{"formula": "NaAgLiSb", "sg": "P63mc", "xc": "PET-OMat-S (machine-learned potential)", "remark": "without LO-TO splitting", "maximum zone-center phonon frequency (no LO-TO splitting) [1/cm]": 314}
{"formula": "CsKS", "sg": "P42/mmc", "xc": "HSE06", "theoretical E_g [eV]": 2.6}
{"formula": "ZnSc2GeO6", "sg": "No. 146", "case": "applied [11-20]–[1-100] shear of +1.8%", "xc": "r²SCAN", "remark": "without LO-TO splitting", "maximum zone-center phonon frequency (no LO-TO splitting) [1/cm]": 671}
{"formula": "Nb3Au2", "sg": "I4/mmm", "case": "+2.4% biaxial strain in the (001) plane, other dimensions held", "xc": "LDA", "density of states N(E) averaged over approximately E_F ± 0.2 eV [states/eV per atom]": 0.683, "E(ε) − E(0) [meV atom⁻¹]": 26.08, "⟨σ_∥⟩ (tension positive) [GPa]": 9.785}
{"formula": "SrHfN2", "sg": "P4/nmm", "xc": "CHGNet 0.3.0+D3(BJ) (machine-learned potential)", "mean atomic volume [A^3/atom]": 17}
{"formula": "Zn3Se2Te", "sg": "No. 21", "xc": "PET-OMAD-S+D3(BJ) (machine-learned potential)", "heat of formation [eV atom⁻¹]": -0.5}
{"formula": "SnGe", "sg": "P-3m1", "xc": "r²SCAN", "density of states N(E) averaged over approximately E_F ± 0.2 eV [states/eV per atom]": 0.189, "average band velocity magnitude at E_F [10⁵ m/s]": 4.439}
{"formula": "ordered Mg0.5Cd0.25Zn0.25Se0.5S0.5", "sg": "No. 8", "xc": "PBEsol", "shear sound speed (polycrystalline) [km s⁻¹]": 2.162, "Θ_D (elastic) [K]": 251.6}
{"formula": "LaAlTe2", "sg": "Pm", "xc": "PBEsol", "remark": "doubtful", "static relative permittivity": 31}
{"formula": "TlLiCl2", "sg": "No. 63", "xc": "SOGGA", "theoretical E_g^dir [eV]": 3.627}
{"formula": "Zn2MgS2Se", "sg": "No. 119", "xc": "PET-MAD-S 1.6 (machine-learned potential)", "remark": "without LO-TO splitting", "maximum zone-center phonon frequency (no LO-TO splitting) [1/cm]": 366}
{"formula": "NbZrGe2Sb2", "sg": "No. 99", "xc": "HSE06", "mean atomic volume [A^3/atom]": 20}
{"formula": "SrBa2O3", "sg": "No. 63", "xc": "LDA", "mean atomic volume [A^3/atom]": 18}
{"formula": "Ga4AlP2BiSb2", "sg": "No. 8", "xc": "r²SCAN", "remark": "doubtful", "CBM effective mass [m_e]": 0.05}
{"formula": "ScLuTe2BrCl", "sg": "No. 25", "xc": "rVV10", "lowest q = 0 optical phonon frequency ν_opt (minus sign if imaginary) [1/cm]": 46.97}
{"formula": "TaNi2P2", "sg": "P-3m1", "xc": "MACE-MPA-0 (machine-learned potential)", "shear modulus (VRH average) [GPa]": 60.20, "Hill Young's modulus E_H [GPa]": 160.0, "second-order elastic constant C11 [GPa]": 236.2, "second-order elastic constant C12 [GPa]": 117.0, "second-order elastic constant C13 [GPa]": 109.1, "second-order elastic constant C33 [GPa]": 261.4}
{"formula": "SrLiAs", "sg": "No. 187", "case": "keeping the LiBaAs lattice", "xc": "PBEsol", "theoretical E_g [eV]": 0.4}
{"formula": "lithium iodide", "sg": "No. 164", "case": "+1% uniaxial deformation along [1-100]", "xc": "r²SCAN+D3(BJ)", "mean atomic volume [A^3/atom]": 32, "expt.": "unstrained LiI (Fm-3m): volume = 27.00 Å³/atom (diffraction)"}
{"formula": "Hg2CdBeTe4", "sg": "No. 82", "xc": "PET-OMat-S (machine-learned potential)", "shear modulus (VRH average) [GPa]": 17.16, "Hill Young's modulus E_H [GPa]": 44.76, "maximum zone-centre phonon frequency ω_max of the modelled cell [1/cm]": 405.6, "mixing energy relative to BeCd3Te4 and BeHg3Te4 in the I-42m structure [meV atom⁻¹]": 1.437, "isotropic Poisson ratio (VRH)": 0.304, "v_L (polycrystal) [km s⁻¹]": 3.040}
{"formula": "ordered In0.75Al0.25As0.5Sb0.5", "sg": "No. 25", "xc": "AM05", "remark": "doubtful: it includes the strain energy of another functional's geometry", "heat of formation [eV atom⁻¹]": -0.1}
{"formula": "InCu4Lu", "sg": "No. 216", "xc": "rev-vdW-DF2", "density of states N(E) averaged over approximately E_F ± 0.2 eV [states/eV per atom]": 0.120}
{"formula": "Nb3Pd", "sg": "Pm-3n", "xc": "rev-vdW-DF2", "density of states N(E) averaged over approximately E_F ± 0.2 eV [states/eV per atom]": 1.193}
{"formula": "K3Rb3TeS2Se3", "sg": "No. 146", "case": "ε = +1.5% along [1-100], all other strain components zero", "xc": "PET-OMat-S (machine-learned potential)", "remark": "without LO-TO splitting", "maximum zone-center phonon frequency (no LO-TO splitting) [1/cm]": 346}
{"formula": "Ca3GeS4", "sg": "Pmm2", "xc": "LDA", "lowest q = 0 optical phonon frequency ν_opt (minus sign if imaginary) [1/cm]": 53.99}